K₃NaLi₂(BO₃)₂ in C2 by DFT (PBE) -> calculated density 2.37 g/cc, cohesive energy of the solid 4.72 eV per atom
Na₂Mn₉O₁₈ in Pbam by r2SCAN+U (remark: the magnetic order is undecided) -> max. atomic moment 3.33 μB, net magnetization 1.07 T
BaFeGaSe₄ in P1 by r2SCAN+rVV10 -> V/N 28 Å³ per atom
wolframite-type FeVO₄ in P2/c by r2SCAN meta-GGA -> heat of formation -2.1 eV per atom [measured: FeVO4 (P-1): formation enthalpy = -277.72 kcal/mol (298 K)]
CaCuGe₂O₆ in C2/c by r2SCAN meta-GGA -> heat of formation -1.9 eV per atom
CsGeBr2F in Cm by r2SCAN meta-GGA -> calculated density 3.85 g/cc, formation energy with respect to competing phases 54 meV/atom, cohesive energy of the solid 3.30 eV per atom
α-VO(SO4) in P4/n by r2SCAN+U -> V/N 11 Å³ per atom [measured: volume = 11.48 Å³/atom (diffraction)]
Ba₃SnN in P4/mmm by r2SCAN meta-GGA -> calculated density 5.33 g/cc, cohesive energy of the solid 3.51 eV per atom, total density of states (TDOS) at EF 1.05 per eV per atom